{"compound": "thortveitite (Sc₂Si₂O₇)", "space_group": "C2/m", "system": "As_{Si}, 1 in 8", "method": "PBEsol", "substitution energy E_sub [eV]": 6.77}
{"compound": "orthorhombic In1 Ir4 Sb3 Sr2", "space_group": "C222", "method": "r2SCAN", "average DOS within approximately ±0.4 eV of the Fermi level [states/eV per atom]": 0.524}
{"compound": "tetragonal Ga1 Mg1 Pt5", "space_group": "P4/mmm", "system": "Bᵢ[0], 28-atom cell, from the pure elements", "method": "HSE06", "remark": "doubtful: it includes the strain energy of another functional's geometry", "formation energy [eV]": -0.96}
{"compound": "tetragonal Ir5 Sc4 Ti1", "space_group": "P4/mmm", "method": "r2SCAN+D3(BJ)", "mean atomic volume [Å³/atom]": 16.0}
{"compound": "Hf5Mo5Ge6", "space_group": "P321", "system": "neutral Mo-on-Hf antisite (8-fold site), 32-atom cell", "method": "r2SCAN", "average DOS within approximately ±0.4 eV of the Fermi level [states/eV per atom]": 0.636}
{"compound": "tetragonal Fe1 Ga2 Mn2 Ni2 Ru1", "space_group": "P4̄m2", "method": "HSE06", "calculated E_gap [eV]": 0.00}
{"compound": "Li3Cu2O4", "space_group": "C2/m", "method": "r2SCAN", "mean atomic volume [Å³/atom]": 9.6, "observed": "volume 9.74 Å³/atom (diffraction)"}
{"compound": "triclinic O4 Ta1 Zr1", "space_group": "P1̄", "system": "vanadium on the zirconium site, 1 in 6", "method": "HSE06", "remark": "doubtful: the result may have an error that comes from the set-up or the analysis", "spin polarization near EF [%]": 60.16, "total magnetic moment per cell [Bohr magnetons]": 0.982}